DFT results

At the PBE level, Hf substituting for Ti in TiWAl6 in P4/mmm (1 in 4) shows a unit-cell edge length a of 3.832 Å, a cell parameter along the c axis of 8.497 Å, an average distance from the dopant site to its 12 nearest neighbors of 2.842 Å and a volume change per atom of 1.217 %.

At the HSE06+D3(BJ)-ATM level, the point defect Vac$_{\mathrm{W}}^{×}$ (4-fold site) in W$_2$InNaO$_8$ in P2, No. 3 (24-atom cell) shows a computed largest energy gap near the Fermi level of 4.636 eV and a computed occupied-unoccupied gap of 4.636 eV.

According to rSCAN, WC-type NbN has an electronic DOS in a window of about ±0.4 eV centered on the Fermi energy of 0.103 states/eV per atom.

According to r2SCAN+D3(BJ)-ATM, the point defect Vac$_{\mathrm{O}}^{×}$ in Hf$_2$ThO$_6$ in P$\bar{3}$1m, No. 162 (27-atom cell, from the pure elements) has a ΔE$_f$ of 7.23 eV.

According to PBEsol, ordered CdSe$_{0.5}$S$_{0.5}$ in P$\bar{4}$m2, No. 115 (remark: doubtful) has a mean high-frequency relative permittivity of 8.142.

At the PW91 level, an alpha-quartz SiO$_2$(0001) slab in P3$_2$21, No. 154 (5.5 Å film) shows a conduction band minimum below the vacuum level of 4.77 eV. As measured, SiO2 (amorphous) has an electron affinity of 0.9 eV (300 K, approximate).

At the HSEsol level, a (100) thin film of ZnO (about 11 Å thick, with Cd for the outermost Zn) shows a conduction band minimum below the vacuum level of 4.43 eV.

According to PBE, the point defect P$_{\mathrm{O}}$ (next to 3 Mg and 1 Zn) in ordered Mg$_{0.5}$Zn$_{0.5}$O in R3m, No. 160 (under +3% of biaxial strain in the (0001) plane ({111} on the underlying cubic axes), 1 in 14) has a computed largest energy gap near the Fermi level of 0.738 eV and a computed occupied-unoccupied gap of 0.000 eV. In the lab, Mg0.5Zn0.5O (alloy) shows a band gap of 4.5 eV (film).

At the PBEsol level, a SnCs$_2$I$_6$ double perovskite(111) slab (6.7 Å film) shows a VBM depth below vacuum of 5.69 eV. Experiment gives SnCs2I6 (Fm-3m) an ionisation energy of 5.94 eV (powder, 300 K, UPS).

According to LDA, the point defect Bi$_{\mathrm{Te}}$ (site 3 of 6) in ordered MoSe$_{0.5}$Te$_{1.5}$ in Pm, No. 6 (8.33% Bi) has an electronic DOS in a window of about ±0.4 eV centered on the Fermi energy of 0.373 states/eV per atom.

At the HSE06 level, the point defect Ge$_{\mathrm{Si}}^{×}$ (site 4 of 4) in GeSi$_2$ in P$\bar{1}$, No. 2 (24-atom cell) (remark: doubtful: the step to a band edge, which was taken from another method's bands, may not hold here) shows a computed largest energy gap near the Fermi level of 1.133 eV and a computed occupied-unoccupied gap of 1.133 eV.

At the PBE level, the (10-10) surface of wurtzite GaN in P63mc (11.0 Å film) shows a VBM depth below vacuum of 5.67 eV. As measured, GaN (P63mc) has an ionisation energy of 7.5 eV (p-type; sum of electron affinity and band gap).

At the HSE06 level, the point defect Te$_{\mathrm{Br}}$ in a sheet of AuBr (12.5% Te) shows a computed largest energy gap near the Fermi level of 1.876 eV, a computed occupied-unoccupied gap of 0.240 eV, a cell spin magnetic moment of 1 μB and a maximum local spin moment of 0.431 μB.

According to PBE+D4, Cu$_2$AuAsSe$_2$S$_2$ in Cmm2, No. 35 has an electronic DOS in a window of about ±0.4 eV centered on the Fermi energy of 0.521 states/eV per atom and an AuCu$_2$AsS$_4$–AuCu$_2$AsSe$_4$ mixing energy (P$\bar{4}$2m endmembers as reference) of 2.264 meV per atom.

At the PBEsol level, a rutile GeO$_2$(001) slab in P4$_2$/mnm, No. 136 (7.3 Å film) shows a conduction band minimum below the vacuum level of 6.63 eV.

At the CHGNet 0.3.0 (machine-learned potential) level, Sn$_3$VO$_8$ in Immm, No. 71 shows a G$_{VRH}$ of 48.76 GPa, an E$_{VRH}$ of 132.2 GPa, a frequency of the highest optical mode at Γ in the computed cell of 687.6 cm-1, a VO$_2$–SnO$_2$ mixing energy (P42/mnm endmembers as reference) of -13.31 meV per atom, a ν$_H$ of 0.355 and a polycrystalline longitudinal elastic wave velocity v$_l$ of 5.939 km/s.

According to r²SCAN, the point defect Mn$_{\mathrm{Co}}$ in CoB in Pnma, No. 62 (1 in 16) has an electronic DOS in a window of about ±0.4 eV centered on the Fermi energy of 0.357 states/eV per atom, a spin polarization around the Fermi energy of -23.05 %, a cell spin magnetic moment of 2.075 μB and a maximum local spin moment of 1.734 μB.

According to PBEsol, BiTiScLaO$_6$ in Pm, No. 6 has an average distance between Sc and its 5 nearest neighbours of 2.042 Å and an average distance between Ti and its 5 nearest neighbours of 1.922 Å.

At the PBE level, a Zn$_2$Te$_3$O$_8$(001) slab in C2/c, No. 15 (17.3 Å film) (remark: doubtful: it includes the strain energy of another functional's geometry) shows a specific surface energy of 0.32 J/m2.

At the revPBE+D3 level, In substituting for Al in AlN in F-43m (1 in 27) (remark: doubtful: it includes the strain energy of another functional's geometry) shows an energy of substitution of 3.73 eV.

According to PBE0, a freestanding sheet of ordered In$_{0.5}$Ga$_{0.5}$S$_{0.5}$Se$_{0.5}$ in R3m, No. 160 (2 layers) (remark: doubtful) has a conduction band minimum below the vacuum level of 3.38 eV.

At the PBEsol level, the point defect Ta$_{\mathrm{Nb}}^{×}$ in Ru$_3$NbTa$_2$ in P4/mmm, No. 123 (24-atom cell) shows an average nearest-neighbor outward relaxation at the defect site of -0.006 Å and a displacement d$_{max}$ of the most displaced host atom of 0.012 Å.

According to TPSS, a neutral F interstitial in Janus SnSSe in P3m1 (27-atom cell, from the pure elements) (remark: doubtful: it includes the strain energy of another functional's geometry) has a ΔE$_f$ of -0.98 eV.

According to r²SCAN, the (001) surface of B33 ZrNi in Cmcm (12.2 Å film) (remark: doubtful: it includes the strain energy of another functional's geometry) has a specific surface energy of 2.04 J/m2.